| Formula | Space group | expt. | Theory | Volume [Å³ per atom] |
|---|---|---|---|---|
| Lu₂Hf₂TaAg₃ | P4/mmm, #123 | - | r²SCAN | 20.8 |
| GeWO₄ | P2/c, #13 | - | r2SCAN+rVV10 | 13.5 |
| α-BiB₃O₆ | - | volume 11.13 Å³/atom (diffraction) | r²SCAN | 11.4 |
| Na₂Ti₅C₃O₄ | R3̄m, #166 | - | r²SCAN | 10.3 |